Relaxed structures from a DFT study of Ir on Al's site in AlSb (F-43m)

They can include metastable forms and reference structures, such as a clean host or a free molecule. Learned potentials proposed many of the starting structures, and made any amorphous part.

A periodic cell (Al26IrSb27), relaxed in r2SCAN+rVV10 with forces of up to 0.11 eV/Å left:
54
Lattice="9.2372 0 -9.2372 0 9.2372 -9.2372 9.2372 9.2372 0" pbc="T T T"
Sb 17.048 17.086 -17.053
Sb 13.872 13.893 -16.942
Sb 10.866 10.598 -16.832
Al 9.255 6.235 -15.416
Al 9.296 12.261 -15.38
Al 15.41 12.35 -15.41
Sb 13.856 10.851 -13.856
Sb 16.943 13.887 -13.866
Sb 13.859 16.957 -13.853
Sb 10.805 7.679 -13.805
Sb 7.714 10.782 -13.827
Sb 10.774 13.896 -13.836
Al 6.158 6.168 -12.313
Al 9.248 9.228 -12.296
Al 6.17 12.328 -12.302
Al 12.302 12.349 -12.3
Sb 16.852 10.557 -10.872
Sb 7.713 7.682 -10.761
Sb 13.803 7.673 -10.807
Sb 4.643 10.78 -10.758
Sb 10.769 10.797 -10.769
Sb 7.697 13.892 -10.78
Sb 13.848 13.883 -10.763
Sb 10.748 4.513 -10.747
Sb 10.654 17.084 -10.667
Al 15.419 6.234 -9.256
Al 15.404 12.244 -9.281
Ir 9.245 0.228 -9.23
Al 9.237 6.106 -9.236
Al 3.053 6.235 -9.216
Al 6.176 9.226 -9.226
Al 12.296 9.225 -9.249
Al 3.083 12.256 -9.181
Al 9.234 12.35 -9.238
Sb 7.73 4.513 -7.721
Sb 4.666 7.679 -7.668
Sb 10.763 7.68 -7.711
Sb 7.702 10.796 -7.704
Sb 13.83 10.776 -7.714
Sb 10.775 13.891 -7.697
Al 6.179 0.061 -6.173
Al 6.187 6.065 -6.194
Al 12.32 6.171 -6.156
Al 9.225 9.226 -6.178
Al 12.303 12.327 -6.174
Al 3.186 9.185 -6.048
Sb 7.666 7.674 -4.673
Sb 4.616 4.592 -4.62
Sb 10.763 10.778 -4.647
Al 6.043 9.175 -3.194
Al 3.061 0.06 -3.059
Al 9.221 6.233 -3.061
Al 9.19 12.248 -3.08
Al 3.043 6.065 -3.048

A periodic cell (Al26IrSb27, atomic moments summing to 1.2 μB), relaxed in r2SCAN+rVV10:
54
Lattice="9.2372 0 -9.2372 0 9.2372 -9.2372 9.2372 9.2372 0" pbc="T T T"
Sb 10.717 10.728 -16.984
Sb 17.019 16.913 -17.011
Sb 13.845 13.86 -16.928
Al 12.299 9.264 -15.41
Al 15.387 12.319 -15.392
Sb 10.787 7.704 -13.861
Sb 7.715 10.779 -13.862
Sb 13.849 10.783 -13.862
Sb 10.788 13.861 -13.863
Sb 16.921 13.864 -13.853
Sb 13.854 16.956 -13.856
Al 9.235 3.097 -12.304
Al 6.161 6.177 -12.313
Al 9.246 9.235 -12.32
Al 15.406 9.268 -12.309
Al 6.151 12.295 -12.321
Al 12.321 12.318 -12.322
Sb 10.779 4.638 -10.778
Sb 7.7 7.714 -10.772
Sb 13.871 7.707 -10.782
Sb 4.606 10.778 -10.76
Sb 10.788 10.776 -10.781
Sb 7.691 13.825 -10.782
Sb 13.861 13.865 -10.788
Sb 16.984 10.738 -10.738
Sb 10.692 16.914 -10.698
Al 6.176 3.093 -9.239
Al 12.294 3.085 -9.232
Al 3.078 6.144 -9.206
Al 9.239 6.171 -9.235
Al 6.151 9.236 -9.228
Al 12.327 9.235 -9.242
Al 9.238 12.299 -9.235
Sb 7.697 4.638 -7.694
Sb 4.609 7.704 -7.688
Sb 10.776 7.715 -7.697
Sb 7.69 10.776 -7.688
Sb 13.87 10.779 -7.711
Sb 10.787 13.82 -7.684
Al 6.203 0.018 -6.196
Al 9.242 3.089 -6.174
Al 0.029 6.143 -6.152
Al 12.314 6.172 -6.161
Al 3.097 3.061 -6.142
Al 6.153 6.169 -6.149
Al 9.23 9.236 -6.149
Sb 4.625 4.616 -4.61
Sb 7.691 7.704 -4.607
Sb 10.763 10.782 -4.608
Al 9.215 6.139 -3.083
Al 3.09 6.17 -3.08
Al 3.035 0.019 -3.036
Al 6.158 6.143 -0.022
Ir 9.228 9.226 -0.006

A periodic cell (Al26IrSb27, charge +2), relaxed in r2SCAN+rVV10:
54
Lattice="9.2372 0 -9.2372 0 9.2372 -9.2372 9.2372 9.2372 0" pbc="T T T"
Sb 10.684 10.703 -17.03
Sb 13.843 13.837 -16.921
Sb 16.951 16.972 -16.949
Sb 13.856 10.798 -13.856
Sb 10.789 13.838 -13.868
Sb 13.854 16.899 -13.857
Sb 10.78 7.714 -13.842
Sb 7.703 10.776 -13.831
Sb 16.92 13.839 -13.846
Al 6.18 6.165 -12.295
Al 9.243 9.24 -12.298
Al 12.305 12.303 -12.308
Sb 10.778 4.647 -10.779
Sb 7.703 7.712 -10.767
Sb 13.844 7.713 -10.778
Sb 4.646 10.777 -10.771
Sb 10.772 10.781 -10.767
Sb 13.866 13.838 -10.792
Sb 7.709 13.854 -10.768
Sb 10.766 16.972 -10.759
Sb 17.021 10.713 -10.688
Al 6.158 3.088 -9.17
Al 3.108 6.15 -9.182
Al 9.234 6.173 -9.239
Al 6.176 9.241 -9.228
Al 12.299 9.235 -9.24
Al 9.236 12.309 -9.236
Ir 9.232 18.39 -9.243
Sb 7.696 4.648 -7.693
Sb 4.635 7.713 -7.69
Sb 10.765 7.705 -7.706
Sb 7.709 10.78 -7.697
Sb 13.829 10.774 -7.702
Sb 10.767 13.851 -7.706
Al 3.077 3.098 -6.159
Al 9.179 3.083 -6.162
Al 12.294 6.162 -6.179
Al 3.077 9.224 -6.16
Al 9.234 9.235 -6.17
Al 6.168 12.304 -6.168
Al 6.13 0.07 -6.127
Al 0.05 6.15 -6.13
Al 6.145 6.163 -6.136
Sb 4.617 4.609 -4.616
Sb 7.697 7.712 -4.626
Sb 10.773 10.776 -4.643
Al 3.111 0.071 -3.107
Al 0.061 3.087 -3.077
Al 6.163 3.099 -3.076
Al 9.196 6.149 -3.103
Al 3.096 6.164 -3.093
Al 6.159 9.223 -3.077
Al 3.076 3.084 -0.063
Al 6.133 6.148 -0.048

A periodic cell (Al26IrSb27, charge -2), relaxed in r2SCAN+rVV10:
54
Lattice="9.2372 0 -9.2372 0 9.2372 -9.2372 9.2372 9.2372 0" pbc="T T T"
Al 12.285 12.328 -18.386
Sb 17.15 16.95 -17.085
Sb 10.763 10.732 -16.922
Sb 13.869 13.898 -16.921
Al 6.282 9.22 -15.489
Al 12.304 9.282 -15.391
Al 9.32 12.337 -15.409
Al 15.377 12.33 -15.374
Al 12.342 15.431 -15.374
Sb 10.794 7.685 -13.861
Sb 7.732 10.797 -13.88
Sb 16.917 13.895 -13.854
Sb 13.86 17.028 -13.85
Sb 13.865 10.766 -13.846
Sb 10.802 13.896 -13.843
Al 6.139 6.194 -12.327
Al 12.323 6.161 -12.289
Al 9.252 9.237 -12.332
Al 15.429 9.285 -12.298
Al 6.15 12.275 -12.312
Al 12.341 12.329 -12.328
Al 18.407 12.34 -12.291
Al 9.256 15.398 -12.277
Al 12.207 18.458 -12.205
Sb 10.777 4.61 -10.762
Sb 7.698 7.721 -10.77
Sb 13.903 7.691 -10.772
Sb 16.975 10.729 -10.768
Sb 10.797 10.777 -10.78
Sb 7.689 13.826 -10.786
Sb 13.856 13.893 -10.78
Sb 4.575 10.79 -10.741
Sb 10.588 16.949 -10.599
Al 15.441 12.326 -9.31
Ir 9.25 0.139 -9.225
Al 9.242 6.165 -9.232
Al 6.131 9.238 -9.22
Al 12.354 9.236 -9.242
Al 9.244 12.31 -9.23
Al 6.226 15.41 -9.205
Al 12.27 15.4 -9.241
Sb 7.712 4.61 -7.697
Sb 4.591 7.692 -7.684
Sb 10.783 7.721 -7.694
Sb 7.687 10.779 -7.681
Sb 13.912 10.785 -7.72
Sb 10.805 13.813 -7.665
Al 6.168 6.159 -6.166
Al 9.241 15.388 -6.176
Al 3.111 3.033 -6.138
Al 9.232 9.239 -6.13
Sb 4.63 4.613 -4.605
Sb 7.696 7.687 -4.597
Sb 10.756 10.795 -4.579

A periodic cell (Al26IrSb27, charge -2, atomic moments summing to 1.2 μB), relaxed in r2SCAN+rVV10 with forces of up to 0.10 eV/Å left:
54
Lattice="9.2372 0 -9.2372 0 9.2372 -9.2372 9.2372 9.2372 0" pbc="T T T"
Al 12.307 12.265 -18.408
Al 15.444 15.461 -18.424
Sb 17.044 17.079 -17.049
Sb 10.826 10.687 -16.876
Sb 13.867 13.874 -16.948
Al 9.298 12.264 -15.397
Al 15.389 12.334 -15.389
Al 12.324 15.38 -15.388
Al 18.424 15.462 -15.444
Al 15.425 18.442 -15.424
Sb 7.689 10.777 -13.857
Sb 13.856 10.791 -13.855
Sb 16.949 13.872 -13.865
Sb 10.782 7.678 -13.848
Sb 10.764 13.873 -13.845
Sb 13.863 16.931 -13.849
Al 12.292 6.119 -12.292
Al 9.24 9.233 -12.321
Al 6.171 12.317 -12.295
Al 12.322 12.334 -12.323
Al 18.411 12.258 -12.307
Al 15.396 15.378 -12.315
Al 9.288 15.459 -12.272
Al 12.286 18.441 -12.287
Sb 10.765 4.543 -10.767
Sb 7.707 7.684 -10.767
Sb 13.849 7.678 -10.783
Sb 16.896 10.661 -10.822
Sb 4.609 10.775 -10.777
Sb 10.777 10.788 -10.775
Sb 7.698 13.898 -10.778
Sb 13.846 13.871 -10.761
Sb 10.659 17.077 -10.672
Al 15.409 12.258 -9.301
Al 12.264 15.461 -9.287
Ir 9.248 0.216 -9.228
Al 9.237 6.108 -9.237
Al 6.152 9.232 -9.233
Al 12.322 9.231 -9.239
Al 9.236 12.347 -9.238
Sb 7.707 4.544 -7.707
Sb 4.623 7.677 -7.693
Sb 10.77 7.679 -7.704
Sb 7.698 10.789 -7.699
Sb 13.862 10.777 -7.694
Sb 10.775 13.895 -7.697
Al 6.179 6.119 -6.182
Al 9.236 9.232 -6.153
Al 12.303 12.32 -6.173
Al 3.116 9.229 -6.119
Sb 4.619 4.604 -4.616
Sb 7.691 7.677 -4.628
Sb 10.783 10.777 -4.615
Al 6.121 9.228 -3.118

A periodic cell (Al26IrSb27, charge -4), relaxed in r2SCAN+rVV10:
54
Lattice="9.2372 0 -9.2372 0 9.2372 -9.2372 9.2372 9.2372 0" pbc="T T T"
Al 12.24 12.235 -18.418
Al 15.477 15.479 -18.353
Sb 17.107 17.15 -17.111
Sb 10.714 10.711 -16.951
Sb 13.843 13.844 -16.985
Al 18.359 15.485 -15.485
Al 15.467 18.426 -15.466
Al 12.274 9.3 -15.422
Al 9.314 12.28 -15.393
Al 15.353 12.329 -15.376
Al 12.336 15.349 -15.407
Sb 10.761 7.69 -13.888
Sb 13.863 10.738 -13.851
Sb 7.677 10.801 -13.854
Sb 10.777 13.87 -13.853
Sb 16.952 13.864 -13.873
Sb 13.916 16.898 -13.914
Al 12.34 18.393 -12.357
Al 12.297 6.184 -12.29
Al 9.235 9.237 -12.334
Al 15.445 9.316 -12.26
Al 6.166 12.341 -12.271
Al 12.35 12.325 -12.347
Al 18.397 12.259 -12.299
Al 15.408 15.362 -12.335
Al 9.333 15.456 -12.273
Sb 10.77 4.574 -10.792
Sb 7.695 7.687 -10.769
Sb 13.896 7.697 -10.762
Sb 4.582 10.772 -10.793
Sb 10.782 10.796 -10.784
Sb 7.701 13.938 -10.767
Sb 13.869 13.869 -10.776
Sb 10.75 17.046 -10.759
Sb 17.015 10.701 -10.712
Al 15.425 12.273 -9.33
Al 12.273 15.451 -9.339
Al 9.24 6.115 -9.236
Al 6.134 9.242 -9.238
Al 12.338 9.239 -9.239
Al 9.239 12.365 -9.241
Sb 7.695 4.572 -7.691
Sb 4.583 7.698 -7.706
Sb 10.78 7.685 -7.696
Sb 7.692 10.797 -7.696
Sb 13.87 10.802 -7.692
Sb 10.771 13.935 -7.705
Al 6.179 6.181 -6.177
Al 12.293 12.348 -6.179
Al 9.239 9.24 -6.142
Sb 4.62 4.643 -4.614
Sb 7.706 7.704 -4.585
Sb 10.797 10.784 -4.609
Ir 0.129 0.102 -0.086

A periodic cell (Al26IrSb27, charge -3, atomic moments summing to 0.6 μB), relaxed in r2SCAN+rVV10:
54
Lattice="9.2372 0 -9.2372 0 9.2372 -9.2372 9.2372 9.2372 0" pbc="T T T"
Al 12.288 12.298 -18.404
Al 15.466 15.436 -18.413
Sb 17.09 17.032 -17.079
Sb 10.752 10.728 -16.96
Sb 13.865 13.876 -16.949
Al 18.421 15.431 -15.459
Al 15.474 18.426 -15.468
Al 12.296 9.291 -15.428
Al 9.317 12.302 -15.431
Al 15.376 12.33 -15.38
Al 12.337 15.391 -15.392
Sb 10.781 7.691 -13.892
Sb 7.708 10.794 -13.888
Sb 13.862 10.754 -13.865
Sb 10.783 13.873 -13.864
Sb 16.941 13.879 -13.868
Sb 13.865 16.973 -13.867
Al 12.311 6.174 -12.305
Al 9.25 9.242 -12.35
Al 15.431 9.291 -12.3
Al 6.165 12.308 -12.314
Al 12.347 12.328 -12.35
Al 18.408 12.303 -12.301
Al 9.309 15.426 -12.274
Al 15.39 15.398 -12.338
Al 12.254 18.421 -12.261
Sb 10.78 4.598 -10.782
Sb 7.703 7.711 -10.786
Sb 13.899 7.692 -10.779
Sb 16.971 10.728 -10.766
Sb 4.59 10.786 -10.779
Sb 10.793 10.786 -10.792
Sb 7.7 13.875 -10.789
Sb 13.862 13.878 -10.785
Sb 10.646 17.014 -10.656
Ir 9.255 0.141 -9.255
Al 12.353 9.243 -9.251
Al 15.434 12.301 -9.325
Al 12.269 15.428 -9.308
Al 9.244 6.147 -9.244
Al 6.139 9.242 -9.238
Al 9.245 12.336 -9.245
Sb 7.704 4.598 -7.709
Sb 4.594 7.691 -7.709
Sb 10.79 7.709 -7.707
Sb 7.695 10.79 -7.697
Sb 13.897 10.791 -7.71
Sb 10.793 13.871 -7.696
Al 6.179 6.173 -6.18
Al 12.325 12.306 -6.167
Al 9.238 9.239 -6.144
Sb 4.627 4.631 -4.623
Sb 7.71 7.691 -4.598
Sb 10.779 10.788 -4.602

A periodic cell (Al26IrSb27, charge -1, atomic moments summing to 0.6 μB), relaxed in r2SCAN+rVV10:
54
Lattice="9.2372 0 -9.2372 0 9.2372 -9.2372 9.2372 9.2372 0" pbc="T T T"
Al 15.429 15.433 -18.466
Al 12.307 12.284 -18.401
Sb 17.087 17.015 -17.081
Sb 10.827 10.675 -16.863
Sb 13.865 13.888 -16.929
Al 9.233 6.194 -15.42
Al 9.301 12.289 -15.387
Al 15.389 12.335 -15.389
Al 12.324 15.412 -15.381
Sb 7.718 10.776 -13.85
Sb 13.853 10.803 -13.85
Sb 16.927 13.886 -13.861
Sb 13.852 16.987 -13.851
Sb 10.791 7.672 -13.831
Sb 10.78 13.889 -13.836
Al 6.144 6.176 -12.319
Al 9.248 9.225 -12.307
Al 6.157 12.293 -12.307
Al 12.317 12.335 -12.312
Al 18.407 12.282 -12.308
Sb 10.757 4.543 -10.756
Sb 7.705 7.689 -10.76
Sb 13.839 7.673 -10.789
Sb 16.891 10.646 -10.83
Sb 10.776 10.788 -10.771
Sb 7.683 13.855 -10.784
Sb 13.843 13.886 -10.769
Sb 4.61 10.775 -10.749
Sb 10.613 17.018 -10.628
Al 15.406 12.275 -9.297
Ir 9.244 0.205 -9.223
Al 9.234 6.114 -9.232
Al 3.036 6.2 -9.229
Al 6.156 9.225 -9.22
Al 12.312 9.222 -9.245
Al 9.233 12.331 -9.231
Sb 7.71 4.543 -7.708
Sb 4.628 7.678 -7.675
Sb 10.763 7.686 -7.704
Sb 7.692 10.786 -7.69
Sb 13.858 10.772 -7.717
Sb 10.784 13.853 -7.679
Al 6.223 0.015 -6.216
Al 6.174 6.101 -6.179
Al 9.222 9.223 -6.155
Al 12.316 12.293 -6.157
Al 3.125 9.221 -6.096
Sb 4.616 4.593 -4.613
Sb 7.675 7.671 -4.633
Sb 10.752 10.777 -4.615
Al 6.103 9.216 -3.13
Al 3.009 0.017 -3.011
Al 3.055 6.1 -3.05
Al 9.236 6.193 -3.045

A periodic cell (Al26IrSb27, charge -1, atomic moments summing to 1.8 μB), relaxed in r2SCAN+rVV10:
54
Lattice="9.2372 0 -9.2372 0 9.2372 -9.2372 9.2372 9.2372 0" pbc="T T T"
Al 12.291 12.29 -18.453
Al 15.403 15.406 -18.447
Sb 10.714 10.717 -16.99
Sb 16.959 16.97 -16.957
Sb 13.845 13.843 -16.935
Al 6.16 9.232 -15.392
Al 12.292 9.264 -15.417
Al 9.249 12.288 -15.413
Al 15.384 12.315 -15.382
Al 12.31 15.38 -15.393
Al 18.451 15.406 -15.401
Sb 10.774 7.701 -13.866
Sb 13.853 10.763 -13.854
Sb 10.767 13.843 -13.862
Sb 13.852 16.92 -13.85
Sb 7.692 10.781 -13.846
Sb 16.936 13.847 -13.843
Al 6.16 6.147 -12.307
Al 12.311 6.172 -12.308
Al 3.075 9.233 -12.305
Al 9.239 9.234 -12.315
Al 15.414 9.264 -12.291
Al 6.164 12.327 -12.302
Al 12.324 12.316 -12.324
Al 18.454 12.293 -12.289
Al 9.259 15.408 -12.304
Sb 10.781 4.608 -10.779
Sb 7.7 7.695 -10.765
Sb 13.866 7.701 -10.77
Sb 4.617 10.786 -10.771
Sb 10.777 10.785 -10.772
Sb 13.863 13.844 -10.768
Sb 7.7 13.874 -10.77
Sb 16.985 10.722 -10.716
Sb 10.747 16.97 -10.745
Al 12.308 15.407 -9.252
Al 9.236 6.137 -9.233
Al 6.151 9.236 -9.23
Al 12.317 9.233 -9.232
Al 9.235 12.326 -9.231
Al 15.412 12.291 -9.241
Ir 9.231 18.433 -9.236
Sb 7.689 4.612 -7.685
Sb 4.609 7.699 -7.693
Sb 10.768 7.692 -7.693
Sb 7.695 10.78 -7.69
Sb 13.847 10.782 -7.685
Sb 10.774 13.872 -7.695
Al 3.07 3.091 -6.153
Al 6.156 6.166 -6.15
Al 9.235 9.236 -6.145
Sb 4.614 4.626 -4.604
Sb 7.696 7.7 -4.604
Sb 10.777 10.784 -4.609

A periodic cell (Al26IrSb27, charge +1, atomic moments summing to 0.6 μB), relaxed in r2SCAN+rVV10:
54
Lattice="9.2372 0 -9.2372 0 9.2372 -9.2372 9.2372 9.2372 0" pbc="T T T"
Sb 16.977 17.005 -16.986
Sb 10.767 10.658 -16.929
Sb 13.853 13.864 -16.923
Al 9.267 6.186 -15.382
Al 9.237 12.293 -15.382
Sb 13.852 10.815 -13.851
Sb 10.79 7.697 -13.824
Sb 7.709 10.777 -13.822
Sb 10.781 13.866 -13.844
Sb 16.929 13.859 -13.847
Sb 13.852 16.924 -13.846
Al 6.165 6.162 -12.297
Al 9.244 9.228 -12.291
Al 6.165 12.331 -12.303
Al 12.306 12.323 -12.301
Sb 10.766 4.579 -10.761
Sb 7.707 7.688 -10.761
Sb 13.821 7.695 -10.789
Sb 16.934 10.636 -10.771
Sb 4.644 10.778 -10.757
Sb 10.77 10.787 -10.767
Sb 7.699 13.871 -10.769
Sb 13.853 13.858 -10.767
Sb 10.717 17.005 -10.727
Al 15.382 6.182 -9.268
Ir 9.236 0.029 -9.231
Al 9.235 6.133 -9.234
Al 3.082 6.19 -9.192
Al 6.178 9.23 -9.224
Al 12.292 9.226 -9.242
Al 3.079 12.29 -9.234
Al 9.235 12.328 -9.235
Al 15.396 12.284 -9.214
Sb 7.71 4.58 -7.699
Sb 4.647 7.7 -7.676
Sb 10.761 7.687 -7.705
Sb 7.701 10.791 -7.698
Sb 13.822 10.772 -7.702
Sb 10.768 13.871 -7.697
Al 3.068 3.094 -6.162
Al 6.162 6.117 -6.16
Al 12.304 6.165 -6.161
Al 9.226 9.229 -6.175
Al 6.165 12.324 -6.162
Al 6.147 0.067 -6.14
Al 3.12 9.213 -6.109
Sb 4.615 4.601 -4.614
Sb 7.68 7.695 -4.645
Sb 10.764 10.775 -4.643
Al 3.086 0.069 -3.08
Al 3.068 6.118 -3.069
Al 9.203 6.183 -3.085
Al 6.105 9.204 -3.126
Al 9.245 12.285 -3.072

A periodic cell (Al63IrSb64, charge -2, atomic moments summing to 1.1 μB), relaxed in r2SCAN+rVV10:
128
Lattice="-12.3163 0 12.3163 0 12.3163 12.3163 -12.3163 12.3163 0" pbc="T T T"
Al -9.191 12.32 3.127
Sb -4.617 4.607 4.614
Sb -7.701 7.691 4.617
Sb -10.773 10.766 4.614
Sb -13.857 13.854 4.609
Al -12.311 12.316 6.142
Al -6.16 0.005 6.157
Al -6.161 6.146 6.156
Al -15.398 9.242 6.153
Al -9.251 9.228 6.161
Al -6.157 12.316 6.159
Al -15.383 15.388 6.156
Sb -7.703 4.607 7.701
Sb -10.778 7.676 7.708
Sb -4.623 7.692 7.693
Sb -13.848 10.779 7.699
Sb -7.7 10.768 7.697
Sb -16.935 13.862 7.705
Sb -10.78 13.861 7.696
Sb -13.857 16.949 7.7
Al -12.321 9.222 9.238
Al -6.163 9.228 9.248
Al -15.395 12.312 9.241
Al -9.236 12.318 9.235
Al -12.312 15.408 9.237
Al -9.264 6.113 9.262
Al -18.482 15.388 9.256
Al -15.382 18.497 9.252
Sb -10.789 4.552 10.792
Sb -13.854 7.675 10.779
Sb -7.709 7.676 10.775
Sb -16.936 10.777 10.786
Sb -10.777 10.768 10.776
Sb -4.615 10.765 10.769
Sb -20.029 13.854 10.782
Sb -13.856 13.866 10.779
Sb -7.696 13.861 10.779
Sb -16.934 16.948 10.778
Sb -10.78 16.957 10.779
Sb -13.856 20.058 10.776
Ir -12.317 0.22 12.316
Al -12.317 6.113 12.317
Al -15.395 9.221 12.312
Al -9.238 9.223 12.32
Al -18.493 12.314 12.323
Al -12.318 12.313 12.315
Al -6.142 12.314 12.309
Al -15.397 15.407 12.323
Al -9.238 15.408 12.31
Al -18.463 18.488 12.335
Al -12.318 18.517 12.315
Al -21.576 15.339 12.379
Al -15.338 21.629 12.361
Sb -13.733 23.238 13.741
Sb -13.841 4.552 13.844
Sb -7.698 10.777 13.847
Sb -16.918 20.046 13.848
Sb -16.925 7.675 13.856
Sb -10.78 7.677 13.853
Sb -20.02 10.765 13.862
Sb -13.857 10.768 13.856
Sb -23.051 13.754 13.906
Sb -16.94 13.86 13.854
Sb -10.78 13.865 13.852
Sb -4.606 13.852 13.852
Sb -20.007 16.939 13.851
Sb -7.699 16.948 13.853
Sb -13.854 16.957 13.852
Sb -10.78 20.059 13.853
Al -12.364 21.624 15.344
Al -15.37 6.112 15.37
Al -18.473 9.227 15.383
Al -12.312 9.223 15.394
Al -15.399 12.317 15.396
Al -9.24 12.312 15.39
Al -24.575 15.34 15.38
Al -18.474 15.404 15.404
Al -12.321 15.409 15.393
Al -6.153 15.388 15.375
Al -21.545 18.464 15.405
Al -15.397 18.5 15.397
Al -9.257 18.495 15.375
Al -18.467 21.56 15.398
Al -15.349 24.601 15.35
Sb -13.857 7.676 16.923
Sb -16.936 10.767 16.933
Sb -10.785 10.778 16.934
Sb -13.854 13.861 16.933
Sb -7.702 13.863 16.926
Sb -23.098 16.938 16.943
Sb -10.778 16.948 16.933
Sb -16.928 16.95 16.931
Sb -20.014 20.025 16.934
Sb -13.849 20.041 16.923
Sb -16.927 23.11 16.928
Sb -19.983 13.864 16.966
Al -15.385 9.228 18.468
Al -9.235 9.243 18.48
Al -12.323 12.316 18.489
Al -21.546 15.404 18.476
Al -15.401 15.402 18.475
Al -9.253 15.387 18.476
Al -24.615 18.486 18.486
Al -18.473 18.483 18.476
Al -12.337 18.484 18.465
Sb -13.862 10.765 20.015
Sb -16.962 13.862 19.986
Sb -10.777 13.852 20.024
Sb -13.848 16.933 20.008
Sb -20.018 16.95 20.021
Sb -23.101 20.044 20.029
Sb -16.932 20.024 20.017
Sb -20.022 23.11 20.021
Al -15.439 12.319 21.508
Al -18.473 15.402 21.547
Al -15.403 18.458 21.545
Al -12.371 15.339 21.572
Al -21.552 18.499 21.552
Al -24.587 21.627 21.607
Al -18.481 21.559 21.551
Al -21.6 24.6 21.6
Sb -13.898 13.76 23.044
Sb -16.938 16.931 23.1
Sb -20.026 20.041 23.099
Sb -23.211 23.236 23.215
Al -15.371 15.337 24.575
Al -18.483 18.483 24.612
Al -21.606 21.624 24.585

A periodic cell (Al63IrSb64, charge -1, atomic moments summing to 0.6 μB), relaxed in r2SCAN+rVV10:
128
Lattice="-12.3163 0 12.3163 0 12.3163 12.3163 -12.3163 12.3163 0" pbc="T T T"
Al -9.285 9.287 0.007
Al -2.988 0.007 2.994
Al -12.312 9.278 3.046
Al -3.06 6.112 3.059
Al -6.153 9.216 3.074
Al -9.175 12.316 3.147
Sb -4.615 4.599 4.616
Sb -7.697 7.679 4.619
Sb -10.758 10.766 4.63
Sb -13.834 13.857 4.61
Al -3.078 9.215 6.146
Al -15.393 9.254 6.149
Al -6.158 0.007 6.157
Al -6.159 6.137 6.157
Al -9.24 9.215 6.168
Al -12.303 12.312 6.154
Al -6.157 12.31 6.159
Al -15.386 15.377 6.152
Sb -7.703 4.598 7.699
Sb -10.776 7.673 7.709
Sb -4.621 7.679 7.694
Sb -13.846 10.778 7.702
Sb -7.696 10.762 7.697
Sb -16.93 13.849 7.707
Sb -10.768 13.858 7.7
Sb -13.85 16.926 7.69
Al -12.316 9.223 9.238
Al -6.165 9.216 9.24
Al -18.489 9.255 9.243
Al -15.387 12.311 9.247
Al -9.233 12.308 9.235
Al -18.487 15.377 9.249
Al -12.307 15.399 9.239
Al -15.397 18.455 9.236
Al -9.327 0.009 9.323
Al -9.256 6.113 9.256
Al -0.008 9.282 9.277
Sb -10.792 4.564 10.791
Sb -13.853 7.684 10.78
Sb -7.708 7.674 10.775
Sb -16.934 10.779 10.788
Sb -10.776 10.767 10.776
Sb -4.623 10.768 10.757
Sb -20.031 13.857 10.802
Sb -13.851 13.863 10.784
Sb -7.696 13.857 10.768
Sb -16.945 16.926 10.781
Sb -10.777 16.952 10.778
Sb -13.871 20.01 10.761
Ir -12.32 0.221 12.315
Al -12.316 6.127 12.316
Al -15.396 9.223 12.316
Al -9.237 9.223 12.317
Al -3.029 9.288 12.31
Al -18.484 12.313 12.33
Al -12.317 12.308 12.316
Al -6.15 12.311 12.303
Al -15.396 15.399 12.326
Al -9.237 15.398 12.306
Al -18.462 18.485 12.327
Al -12.316 18.499 12.317
Al -21.578 15.361 12.378
Sb -13.679 23.178 13.698
Sb -13.84 4.564 13.842
Sb -7.7 10.777 13.845
Sb -10.782 13.862 13.848
Sb -4.601 13.854 13.832
Sb -7.688 16.926 13.849
Sb -16.913 20.051 13.845
Sb -16.925 7.673 13.856
Sb -10.78 7.684 13.853
Sb -20.01 10.769 13.876
Sb -13.858 10.767 13.856
Sb -23.045 13.745 13.918
Sb -16.936 13.858 13.865
Sb -20.008 16.947 13.864
Sb -13.856 16.952 13.855
Sb -10.765 20.013 13.872
Al -12.316 9.224 15.394
Al -6.144 9.255 15.391
Al -15.4 12.308 15.398
Al -9.245 12.311 15.386
Al -24.575 15.366 15.382
Al -18.469 15.407 15.407
Al -12.327 15.397 15.392
Al -6.145 15.378 15.38
Al -21.541 18.485 15.408
Al -15.392 18.501 15.393
Al -9.238 18.456 15.393
Sb -13.857 7.674 16.922
Sb -16.939 10.762 16.934
Sb -10.787 10.778 16.93
Sb -13.866 13.857 16.933
Sb -7.701 13.851 16.923
Sb -23.083 16.949 16.945
Sb -10.784 16.927 16.94
Sb -16.93 16.962 16.932
Sb -20.007 20.043 16.94
Sb -13.849 20.045 16.922
Sb -16.896 23.125 16.898
Sb -19.977 13.872 16.974
Al -9.24 9.255 18.485
Al -12.33 12.311 18.478
Al -21.543 15.407 18.482
Al -15.405 15.405 18.469
Al -9.249 15.378 18.477
Al -24.622 18.485 18.487
Al -18.473 18.494 18.477
Al -12.328 18.483 18.463
Sb -13.875 10.765 20.001
Sb -16.969 13.87 19.979
Sb -10.799 13.857 20.021
Sb -13.865 16.948 20.004
Sb -20.017 16.962 20.02
Sb -23.101 20.049 20.032
Sb -16.941 20.043 20.013
Sb -20.052 23.127 20.051
Al -15.454 12.315 21.489
Al -18.478 15.405 21.544
Al -15.405 18.483 21.542
Al -12.372 15.368 21.564
Al -21.556 18.502 21.558
Sb -13.902 13.756 23.027
Sb -16.938 16.944 23.084
Sb -20.034 20.051 23.105
Sb -23.264 23.182 23.256
Al -15.371 15.359 24.572
Al -18.485 18.483 24.619
